DFT results

compound  symmetry  system  method  remark  top zone-centre optical mode [cm⁻¹]  experiment
HAlO2  Cmc21  +1.6% biaxial strain in the (010) plane, other dimensions held  PBE+D3(BJ)  without LO-TO splitting  3123  unstrained HAlO2 (boehmite, orthorhombic, Cmc21): highest zone-centre phonon 3290 cm⁻¹ (powder, 300 K, FTIR)
NiBrI  -  atomically thin sheet, in the unit cell of NiClI  WC  without LO-TO splitting  203  -
WGeO4  Pmn21, #31  -  CHGNet 0.3.0 (machine-learned potential)  doubtful: it relaxed to a cell whose proportions differ from the given one's by over 8%; without LO-TO splitting  728  -
tungsten disulfide  -  atomically thin sheet  Stillinger-Weber (force field)  without LO-TO splitting  486  -